First-principles data

According to r2SCAN, Hg at the Mg position (site 4 of 4) in magnesium sulfide (P6_3mc) (1 of 24 replaced) has a lattice parameter along the a axis of 4.014 Å, a unit cell dimension c of 26.16 Å, a ⟨d⟩ from the doped site to its 4 NNs of 2.561 Å and a relative variation of the volume per atom of 0.559 %.
According to LDA, the cobalt nickel silicide Co2NiSi6 (Immm) has a lattice parameter along the a axis of 3.748 Å, a lattice constant b of 5.301 Å, a unit cell dimension c of 11.23 Å, a density of 5.137 g/cm³, a mean distance to the closest neighbouring atom of 2.286 Å and a minimum interatomic distance of 2.280 Å.
At the PBE level, HfZrN2 (P4/mmm) shows a lattice parameter along the a axis of 3.231 Å and a unit cell dimension c of 4.570 Å.
According to PBE, Ge5Si3 (P3m1) has a lattice parameter along the a axis of 3.987 Å and a unit cell dimension c of 13.07 Å.
At the PBE level, titanium (Cmmm) (+3% biaxial strain in the (10-10) plane) shows a lattice parameter along the a axis of 4.717 Å, a lattice constant b of 7.778 Å and a unit cell dimension c of 2.916 Å.
At the r2SCAN level, Bi2YO4Cl (P4/mmm) shows a lattice parameter along the a axis of 3.864 Å and a unit cell dimension c of 8.972 Å. Experimentally, it has a = 3.849, c = 8.885 Å (powder X-ray diffraction).
At the r2SCAN+D3(BJ) level, W2Mo2SSe7 (Pm) shows a lattice parameter along the a axis of 5.689 Å, a lattice constant b of 3.285 Å and a unit cell dimension c of 12.97 Å.
According to rev-vdW-DF2, GeSb2S4 (R3m) has a lattice parameter along the a axis of 3.864 Å and a unit cell dimension c of 37.72 Å.